r²SCAN run on lanthanum lutetium oxide in P3m1 finished: calculated lowest direct bandgap = 4.841 eV; vs measured: LaLuO3 (Pnma): optical gap 5.6 eV (at an unstated temperature, on a single crystal)
GGA-PBEsol run on TlHgCl3(001) surface in Pnma, 13.9 Å thick finished: mean nearest-neighbour distance = 2.609 angstrom, film thickness measured between the outermost atomic centers = 12.55 angstrom, min. internuclear distance = 2.374 angstrom
HISS run on TaAlB(100) surface in Cmcm, 6.6 Å thick finished: work function φ = 4.57 eV
r²SCAN run on ordered Cs0.4Li0.6Br in C2/m, substitutional S on the Br site (4-fold site), sublattice concentration 1/15 finished: net spin magnetic moment per cell = 1 μ_B, largest atomic spin magnetic moment = 0.574 μ_B
MS0 run on CdSnO3 in Pnma (remark: doubtful: it includes the strain energy of another functional's geometry) finished: ΔEf = -1.54 eV per atom
rVV10 run on CoAl5 in P-3m1, Ga substituting for Al (site 2 of 3), 1 in 20 finished: substitutional energy = 0.39 eV
GGA-PBEsol run on Au2GeBi2(010) surface in P-1, 18.0 Å thick finished: mean nearest-neighbour distance = 2.718 angstrom, film thickness measured between the outermost atomic centers = 16.47 angstrom, min. internuclear distance = 2.511 angstrom
HSE06 run on La2AlSi(010) surface in Pmc21, 6.1 Å thick (remark: doubtful: it includes the strain energy of another functional's geometry) finished: surface energy = 1.08 J/m^2
r²SCAN run on Y2Pt4Ga3Si in C222, substitutional Pb on the Ga site (4-fold site), sublattice concentration 1/9 finished: N(E) within ~0.4 eV of EF = 0.409 states/eV per atom
HSE06 run on Pb2Sn2S3Se in P4mm, (110) surface, 8.8 Å film finished: electron affinity χ = 3.32 eV
GGA-PBEsol run on RuFe2Al3 in P4/mmm finished: lowest ω_opt(Γ) (< 0 if imaginary) = 148.1 1/cm
r²SCAN run on Hf4CuP(101) surface in P4/mcc, 4.0 Å thick finished: work function φ = 3.66 eV